CaO8Pd4 [R-3m], -1.5% biaxial strain in the (0001) plane by GGA-PBEsol => cell volume per atom 14 Å³ per atom
BCd2Pd6 [Fm-3m] by GGA-PBEsol => cell volume per atom 15 Å³ per atom
tetragonal CaTiO3 [I4/mcm] by r²SCAN => cell volume per atom 11 Å³ per atom; vs measured: volume 11.76 Å³/atom (298 K, diffraction)
FeNi2O6Rh [R3], R3 order with 100% unlike pairs by r²SCAN => cell volume per atom 10 Å³ per atom
LuVPO [Pmma] by HSEsol => cell volume per atom 17 Å³ per atom
Ag3Ti [Fm-3m] by GGA-PBEsol => cell volume per atom 16 Å³ per atom
Al5As4B2Bi3 [R3m] by GGA-PBEsol => cell volume per atom 24 Å³ per atom
CO14 [R-3m] by r2SCAN+rVV10+SOC => cell volume per atom 12 Å³ per atom
LiMgPdSn-type CoFeGaMn, -0.75% biaxial strain in the (001) plane by GGA-PBEsol => cell volume per atom 11 Å³ per atom
BaIn2Ir [Cmcm], at 2 GPa by LDA => cell volume per atom 24 Å³ per atom; vs measured: BaIn2Ir (Cmcm) at ambient pressure: volume 25.71 Å³/atom (diffraction)
Ba2Ga3Ge [Imm2] by GGA-PBEsol => cell volume per atom 27 Å³ per atom
C26H26Br2N2Te3 [P-1] by HSE06+D3(BJ) => cell volume per atom 11 Å³ per atom
IrCuAl2 [Cmme], at 1.5 GPa by SevenNet-0 (machine-learned potential) => cell volume per atom 14 Å³ per atom
Hg2O7Zn5 [I-4m2] by MACE-MPA-0+D3(BJ) (machine-learned potential) => cell volume per atom 14 Å³ per atom
Ba2CaMoO6 [I4/m] by SCAN+rVV10 => cell volume per atom 15 Å³ per atom; vs measured: Ba2CaMoO6 (Fm-3m): volume 14.71 Å³/atom (diffraction)
simple hexagonal elemental tin by SOGGA => cell volume per atom 26 Å³ per atom; vs measured: Sn (I41/amd): volume 27.06 Å³/atom (298 K, diffraction)
C4H6N4O3S2 [P-1], at 3 GPa by rVV10 => cell volume per atom 9 Å³ per atom; vs measured: C4H6N4O3S2 (P-1) at ambient pressure: volume 10.81 Å³/atom (100 K, diffraction)
Bi2CaO6Zr [R3] by r²SCAN => cell volume per atom 15 Å³ per atom
Cu4KS3 [P4/mmm], -2% biaxial strain in the (001) plane by r²SCAN => cell volume per atom 17 Å³ per atom
NaClF [I4/mmm] by PET-MAD-S 1.6 (machine-learned potential) => cell volume per atom 17 Å³ per atom
Ca2Cr3Ni3P6Sr [F222], at 6 GPa by GGA-PBEsol => cell volume per atom 14 Å³ per atom
LaO4SrV [Cmmm] by r²SCAN => cell volume per atom 14 Å³ per atom
Xe [Fm-3m] by rVV10 => cell volume per atom 54 Å³ per atom
Si5Sn [P-3m1] by LDA => cell volume per atom 21 Å³ per atom
Ga6S3Se2Te [P3m1], +0.5% uniaxial strain along [1-100] by PET-OMat-S+D3(BJ) (machine-learned potential) => cell volume per atom 24 Å³ per atom
Ag2AsOF5 [Imm2], -2% biaxial strain in the (001) plane by GGA-PBEsol => cell volume per atom 17 Å³ per atom
C2H4FNS [P-1], at 1 GPa by HSE06+D3 => cell volume per atom 11 Å³ per atom
C2N5Nb4Ta3 [R3m] by r²SCAN => cell volume per atom 11 Å³ per atom
PdRuTi6 [Pm-3] by HSE12s => cell volume per atom 16 Å³ per atom
As2BaHfO8 [P-3m1] by CHGNet 0.3.0 (machine-learned potential) => cell volume per atom 17 Å³ per atom
Bi3CuLa2Rh4 [P-4m2] by N12 => cell volume per atom 21 Å³ per atom
BaSe4Sn2Sr [P2/m] by PET-MAD-S 1.6 (machine-learned potential) => cell volume per atom 31 Å³ per atom